When Mg2SSe in P-4m2, tetragonal is calculated with vdW-DF2, the calculated smallest direct gap is 2.740 eV.

We ran GGA-PBEsol on Ga5Al3Sb2As6 in Amm2, orthorhombic and found that its mean electron mass is 0.05 electron masses.

When Li3H3As2 in Pm is calculated with r2SCAN+D4 (remark: without LO-TO splitting), the top optical phonon is 2142 cm⁻¹.

We ran r2SCAN meta-GGA on hcp gold (+1% [11-20] uniaxial strain) (remark: doubtful: the k-mesh, or the interpolation on it, may be too coarse) and found that its lattice constant c is 4.858 Å and its mean transverse strain is -0.362 %. Measurements on unstrained Au (P63/mmc) find a = 2.9, c = 4.88 Å (diffraction).

We ran GGA-PBEsol on Al5AsSb4 in Imm2, orthorhombic (remark: doubtful) and found that its mean electronic relative permittivity is 11.76, its mean lattice thermal conductivity at 300 K is 25.07 W/(m K), its mean lattice thermal conductivity at 300 K with a single isotope of each element is 25.41 W/(m K) and its long-wavelength refractive index (mean over directions) is 3.429.

When Mg4GeSe2S3 in Cm, monoclinic is calculated with HSE06 hybrid DFT, the volume is 19.2 Å³ per atom.

When alpha-elemental tin in Fd-3m, cubic (uniaxial [110] strain of -3%, laterally clamped) is calculated with PET-MAD-S 1.6 (machine-learned potential), the energy relative to the unstrained cell is 7.304 meV/atom and the uniaxial stress, positive in tension is -2.146 GPa.

When Cd2Zn3S2Se3 in R3m, rhombohedral (under biaxial strain of -1% in the (11-20) plane) is calculated with r2SCAN meta-GGA, the calculated band gap is 1.25 eV.

When L12 TiIr3 in Pm-3m, cubic is calculated with PET-OMat-S (machine-learned potential) (remark: without LO-TO splitting), the top optical phonon is 203 cm⁻¹.

When Pt2Cu3 in C2/m, monoclinic is calculated with r2SCAN meta-GGA, the energy of formation is -0.14 eV per atom.

We ran r2SCAN+D3(BJ) on Ta2WVS8 in Pmm2 and found that its energy of formation is -1.17 eV per atom.

When YZn3N3 in P6_3/mmc, hexagonal is calculated with GGA-PBEsol, the mean electron mass is 0.13 electron masses.

When CuCdAlTe3 in Cm, monoclinic is calculated with HISS, the volume is 29.7 Å³ per atom.

When TlGe2Sb in I-42d is calculated with optB88-vdW (remark: doubtful: it includes the strain energy of another functional's geometry), the energy of formation is 0.24 eV per atom.

When LaYCo in Immm, orthorhombic is calculated with DFT-LDA, the density of states within about 0.2 eV of the Fermi level is 0.962 states/eV per atom.

We ran PET-OMat-S+D3(BJ) (machine-learned potential) on rutile tin(IV) oxide in P4_2/mnm, tetragonal (-3.6% equibiaxial strain in (100), other strain components zero) and found that its lowest optical phonon at the zone centre (negative if imaginary) is 117.3 cm⁻¹.

When CsNaZn2P2 in P-3m1, trigonal is calculated with GGA-PBEsol, the elastic Debye temperature is 302.1 K.

When CsK2InCl6 in R3 (+2% biaxial strain in the (0001) plane, other dimensions held) is calculated with B3PW91, the calculated band gap is 5.36 eV.

We ran HSE06 hybrid DFT on MoPAs in Cmc2_1, orthorhombic and found that its volume is 15.5 Å³ per atom.

We ran r2SCAN+SOC on MgHfAg4 in Cmmm, orthorhombic and found that its calculated band gap is 0.00 eV.

We ran MACE-MPA-0 (machine-learned potential) on HfCoCuSi2 in I-4m2 and found that its shear modulus (Hill average) is 76.71 GPa, its Young's modulus (Hill average) is 198.8 GPa, its elastic constant C11 is 221.6 GPa, its elastic constant C12 is 114.0 GPa, its elastic constant C13 is 129.6 GPa and its elastic constant C33 is 287.1 GPa.

When In3Al2N4Sb in Imm2, orthorhombic is calculated with r2SCAN meta-GGA, the density of states within about 0.2 eV of the Fermi level is 0.143 states/eV per atom.

When Ge3SnTe4 in I-42m, tetragonal is calculated with GGA-PBEsol (remark: without LO-TO splitting), the top optical phonon is 152 cm⁻¹.

We ran GGA-PBEsol on In2Ga5P6Sb in R3m, rhombohedral (in the In2Ga5As6Sb lattice) (remark: without LO-TO splitting) and found that its top optical phonon is 328 cm⁻¹.